Simulation summary

formula & space group & measured & theory & volume [Å³ per atom] \\
\hline
Bi$_2$SbAsSeTe$_5$ & Pm, monoclinic & - & PBE+D3(BJ) & 30.5 \\
ordered Sn$_{0.25}$Si$_{0.25}$Ge$_{0.5}$ & Cm, monoclinic & - & r²SCAN & 24.7 \\
half-Heusler CoTiSb & F-43m, cubic & - & r²SCAN & 16.7 \\
CaAg & P4/mmm & CaAg (Cmcm): volume = 27.05 Å³/atom (diffraction) & LDA & 22.7 \\
PbSb2O6-type CaSb$_2$O$_6$ & - & volume = 13.27 Å³/atom (294 K, diffraction) & GGA-PBEsol & 13.5 \\
MoSiC$_2$ & R3m, rhombohedral & - & GGA-PBE & 11.7 \\
MgHg3Zn4S8 & R3m & - & PET-OMAD-S (machine-learned potential) & 21.8 \\
Y2O3 & P21/m & Y2O3 (Ia-3): volume = 14.91 Å³/atom (diffraction) & r²SCAN & 13.7 \\
Co$_6$Ru & C2/m, monoclinic & - & GGA-PBEsol & 10.7 \\
Co$_5$Fe & Cm, monoclinic & - & EAM (force field) & 11.2 \\
InSb-I & - & volume = 33.85 Å³/atom (diffraction) & r²SCAN & 35.3 \\
orthorhombic NiGe & - & volume = 13.40 Å³/atom (diffraction) & WC & 13.3 \\
PbSi$_2$Ge$_3$ & Imm2, orthorhombic & - & GGA-PBE & 25.3 \\
Pd$_3$PtZr$_4$Si$_2$Ge$_2$ & Pm, monoclinic & - & PET-OMat-S (machine-learned potential) & 17.0 \\
SnGeSi & C2/m & - & GGA-PBEsol & 25.3 \\
Ga$_5$In$_2$AlAs$_8$ & Cm, monoclinic & - & LDA & 23.5 \\
Hf2GeN4 & Imma & - & PET-OMat-S+D3(BJ) (machine-learned potential) & 12.2 \\
HfIr3Co3As4 & Amm2 & - & SevenNet-l3i5 (machine-learned potential) & 14.5 \\
In2AlGaP3As & Pmm2 & - & LDA & 22.8 \\
ordered HgTe$_{0.5}$Se$_{0.5}$ & P-4m2, tetragonal & - & LDA & 31.0 \\
In2Al2GaAs4Sb & Cm & - & r²SCAN & 26.2 \\
MoW5CoIr & Pmm2 & - & PET-OMat-S (machine-learned potential) & 15.4 \\
As$_2$Sb$_2$Se$_3$Te$_3$ & Cm, monoclinic & - & PBE+D3(BJ) & 26.8 \\
ordered Al$_{0.75}$Ga$_{0.25}$As & Pm-3m, cubic & - & SCAN & 18.3 \\
Sn$_4$GeS$_3$Te$_2$ & R3m, rhombohedral & - & MACE-MPA-0 (machine-learned potential) & 28.0 \\
SnGeSi4 & Imm2 & - & PET-OMat-S (machine-learned potential) & 23.2 \\
ordered SnS$_{1.5}$Se$_{0.5}$ & P1, triclinic & - & GGA-PBEsol & 28.4 \\
ordered Ga$_{0.75}$Al$_{0.25}$As & Pm, monoclinic & - & GGA-PBEsol & 22.8 \\
TiGeSi & F222 & - & PET-OMat-S (machine-learned potential) & 15.2 \\
ReW$_3$ & Immm, orthorhombic & - & r²SCAN & 15.7 \\
zinc-blende Sn$_{0.5}$Ge$_{0.5}$ & - & - & MACE-MPA-0 (machine-learned potential) & 28.5 \\
ordered ZnS$_{0.5}$Se$_{0.5}$ & Cm, monoclinic & - & GGA-PBE & 22.3 \\